Simulation summary

Within HISS, Sc₂YAl₂N₅ [R3m, No. 160] (+3% (0001) biaxial strain) is found to have a minimum optical phonon frequency ω_min at the Γ point (imaginary modes negative) of 93.33 cm⁻¹.
ordered AlP₀.₅Sb₀.₅ [Pmc2₁, No. 26] (-0.5% (001) biaxial strain) was studied in r²SCAN, where its unit-cell parameter a equals 4.080 angstrom, its lattice constant b equals 7.080 angstrom, its c-axis lattice parameter equals 6.768 angstrom, its D_calc equals 3.511 g/cm^3, its average distance from each atom to its closest neighbor equals 2.445 angstrom and its shortest Al nearest-neighbour distance equals 2.373 angstrom.
PtAl₇ [Fmmm, No. 69] was studied in PET-OMat-S (machine-learned potential), where its heat of formation equals -0.23 eV per atom.
wolframite-type indium vanadate [P2/c, No. 13] (+3% (001) biaxial strain) was studied in HSE06, where its calculated smallest direct gap equals 3.018 eV.
Within HSE06, SrO2 [P42/mnm] is found to have a D_calc of 4.346 g/cm^3, an average distance from each atom to its closest neighbor of 1.743 angstrom, a unit-cell parameter a of 4.337 angstrom, a c-axis lattice parameter of 4.860 angstrom and a minimum distance from Sr to any other atom of 2.346 angstrom. Experiment gives SrO2 (I4/mmm) a density of 4.78 g/cm³.
Within r²SCAN0, Ca₃Ga₂As₄ [C2/c, No. 15] is found to have a calculated VBM–CBM gap of 2.12 eV.
Within r²SCAN, Al3BAs4 [Amm2] is found to have a heat of formation of -0.33 eV per atom.
carbon diselenide [Cmce, No. 64] (pressure: 4.5 GPa) was studied in HSE06+D3 (remark: doubtful: two programs disagree under rVV10), where its unit-cell parameter a equals 5.834 angstrom and its lattice constant b equals 5.280 angstrom.
CuBiS2 [Pnma] (at 3 GPa) was studied in r²SCAN, where its minimum optical phonon frequency ω_min at the Γ point (imaginary modes negative) equals 24.89 cm⁻¹, its mean κ_lat (T = 300 K) equals 3.387 W/m·K and its average κL at room temperature (isotopically pure) equals 3.394 W/m·K. Experimentally, CuBiS2 (Pnma) at ambient pressure has a thermal conductivity of 0.5 W/(m K) (300 K).
Cu₂SiSe₃ [Imm2, No. 44] was studied in PET-OMat-S (machine-learned potential), where its GH equals 27.27 GPa, its Young's modulus (Voigt–Reuss–Hill average) equals 71.65 GPa, its Poisson's ratio from the Hill-averaged bulk and shear moduli equals 0.314, its isotropic aggregate VP equals 4.447 km/s, its S-wave velocity of the polycrystalline material equals 2.316 km/s and its ΘD (elastic) equals 278.1 K.
Within r²SCAN, NbRu3 [P63/mmc] is found to have a D_calc of 11.32 g/cm^3, an average distance from each atom to its closest neighbor of 2.701 angstrom, a unit-cell parameter a of 5.549 angstrom, a c-axis lattice parameter of 4.357 angstrom and an average Nb-site bond length (12 nearest neighbors) of 2.742 angstrom.
FePtSi₂ [P4/mmm, No. 123] was studied in MACE-MPA-0 (machine-learned potential), where its GH equals 17.23 GPa, its Young's modulus (Voigt–Reuss–Hill average) equals 50.43 GPa, its elastic stiffness c11 equals 263.6 GPa, its elastic stiffness c12 equals 192.6 GPa, its elastic stiffness c13 equals 224.0 GPa and its elastic stiffness c33 equals 291.5 GPa.